Simulation summary

According to DFT (LDA), a 2D sheet of Ta2S5 (space group C2/m) (1 layer) has a calculated smallest direct gap of 0.224 eV. At the PBE+D3(BJ) level, a 2D sheet of SnPtS2Se2 (space group C2/m) (1 layer) shows a calculated smallest direct gap of 1.175 eV. According to DFT-PBE, MoAsF (space group R3m) has a calculated smallest direct gap of 1.332 eV. According to DFT (LDA), ZrSiC2(10-10) surface (space group P6_3mc) (14.2 Å film) has a calculated smallest direct gap of 0.336 eV. According to r2SCAN+rVV10, 3R-MoS2 (space group R3m) has a calculated smallest direct gap of 1.903 eV. At the LAK level, a 2D sheet of Hf2ZrS6 (space group R-3) (1 layer) shows a calculated smallest direct gap of 2.265 eV. At the DFT-HSE06 level, KNO3-IV(010) surface (7.9 Å film) shows a calculated smallest direct gap of 4.481 eV. According to DFT-HSE06, a slab cut parallel to the (11-20) plane of CdHgTe2 (about 9 Å thick ({110} on the underlying cubic axes), with Se for the outermost Te) has a calculated smallest direct gap of 1.421 eV. According to HSE06@PBE, the (010) surface of Al2GaP2As (space group Imm2) (11.7 Å film) has a calculated smallest direct gap of 2.320 eV. At the DFT-HSE06 level, ScAlN2 (space group Pna2_1) shows a calculated smallest direct gap of 4.354 eV. According to DFT-PBEsol, CdZnSe2(11-20) surface (space group R3m) (4.1 Å film) has a calculated smallest direct gap of 2.115 eV. Experiment gives bulk CdZnSe2 (alloy, F-43m) a band gap of 2.1 eV (experimental value quoted from Adachi's 2009 compilation). At the DFT-r2SCAN level, Ga2SeS(110) surface (space group Pmn2_1) (10.4 Å film) shows a calculated smallest direct gap of 1.754 eV. According to DFT (LDA), SnSi2Ge3(100) surface (space group I-4m2) (4.1 Å film, hydrogen-capped) has a calculated smallest direct gap of 1.418 eV. According to DFT (LDA), rock-salt PbS(001) surface (11.9 Å film) has a calculated smallest direct gap of 1.294 eV. In the lab, bulk PbS (rocksalt, Fm-3m) shows a smallest direct gap of 0.41 eV (300 K). At the optB88-vdW level, ilmenite-type LiNbO3(0001) surface (space group R-3) (4.7 Å film) shows a calculated smallest direct gap of 3.978 eV. Experimentally, bulk LiNbO3 (R3c) has a smallest direct gap of 3.8 eV (single crystal, optical absorption). At the HSE06@PBE level, Cd2SSe (space group P3m1) shows a calculated smallest direct gap of 1.476 eV. At the WC level, the (100) surface of θ-Al2O3 (space group C2/m) (5.7 Å film) shows a calculated smallest direct gap of 4.229 eV. In the lab, bulk Al2O3 (hR10, R-3c) shows a band gap of 8.7 eV (ceramic, >99% purity). At the HSE06@PBE level, Pb3SSeTe(110) surface (space group I4mm) (9.3 Å film) shows a calculated smallest direct gap of 1.124 eV. According to HSE06@PBE, B3AlN4 (space group P3m1) has a calculated smallest direct gap of 6.499 eV. At the DFT-HSE06 level, Hg3SeTe2(11-20) surface (space group P3m1) (6.8 Å film) shows a calculated smallest direct gap of 1.380 eV. According to DFT-r2SCAN, Y2Sc3N5(110) surface (space group I4/mmm) (4.7 Å film) has a calculated smallest direct gap of 0.859 eV. According to B3LYP, BiSbN2F2 (space group C2/c) has a calculated smallest direct gap of 3.361 eV. According to HSE06@PBE, a 2D sheet of MoSeTe (space group P-3m1) (2 layers) has a calculated smallest direct gap of 1.767 eV. According to PBEsol0, PbWS4 (space group I4_1/a) has a calculated smallest direct gap of 2.118 eV.